Crystal, Symmetry, System, Method, Remark, Cell volume per atom [Å³ per atom], experiment
cubic perovskite RbCdCl₃, -, -, PBE, -, 29, RbCdCl3 (Pnma): volume = 26.90 Å³/atom (diffraction)
Sn₄SSeTe₂, Pmm2, -, PBE, -, 30, -
Ba₂TiSnO₆ (barium titanium tin oxide), Amm2, -, rigid-ion Morse (force field), doubtful, 13, -
sinoite (Si₂N₂O), -, -2.4% uniaxial strain along [010], PET-OMat-S (machine-learned potential), -, 12, unstrained Si2N2O (Cmc21): volume = 11.70 Å³/atom (diffraction)
W₃MoS₄Se₄, Pmm2, -, GFN1-xTB (tight binding), doubtful: it relaxed to a cell whose proportions differ from the given one's by over 8%, 18, -
PbHgSeTe, P6₃mc, +2.4% biaxial strain in the (0001) plane, PET-OMAD-S+D3(BJ) (machine-learned potential), -, 33, -
Fe₃MnSiO₇, P6₃, -, PBE+U, -, 11, -
Ni₂SSe, P3m1, -, SevenNet-0 (machine-learned potential), -, 17, -
NaCu₄Se₃ (sodium copper selenide), P4/mmm, -, revPBE, -, 19, -
Cu2GaAlS4, I-4, -, PBE, -, 19, -
KScHf₂O₆ (potassium scandium hafnium oxide), P4/mmm, -, r²SCAN, -, 13, -
Ga3AlN2P2, Cmm2, +3.6% biaxial strain in the (001) plane, MACE-MPA-0 (machine-learned potential), -, 16, -
Ge₂SeTe, R3̄m, -, PBE, -, 25, -
TiVSiGe, Pm, -1.6% biaxial strain in the (010) plane, LDA, -, 14, -
Nb₂RuIrO₈ (niobium ruthenium iridium oxide), Cmmm, -3% uniaxial strain along [010], PBE, -, 11, -
Sn₅S₂SeTe₂, I4mm, -, PET-OMat-S (machine-learned potential), -, 29, -
In₈Se₅S₃, P3m1, -, PBE+D3(BJ), -, 28, -
CuAlC2O6, R-3, -, MACE-MPA-0 (machine-learned potential), -, 10, -
LuTaO₄ (lutetium tantalum oxide), P4̄m2, at 6 GPa, optB88-vdW, -, 11, LuTaO4 (P2/c) at ambient pressure: volume = 11.92 Å³/atom (diffraction)
BGaAl₂Sb₄, Cm, -, PET-MAD-S 1.6 (machine-learned potential), -, 26, -
Zn₇CdS₈ (zinc cadmium sulfide), P3m1, -, PBE, -, 21, -
BaAl₂SnO₆ (barium aluminum tin oxide), P4/mmm, at 8 GPa, PBEsol, -, 10, -
4H-SiC, P63mc, -2.4% biaxial strain in the (0001) plane, PET-OMAD-S+D3(BJ) (machine-learned potential), -, 10, "unstrained SiC (24-layer polytype, R3m): volume = 10.37 Å³/atom (diffraction)"
Hf₃Nb₃Al₂C₄ (hafnium niobium aluminum carbide), P3m1, at 8 GPa, PBEsol, -, 14, -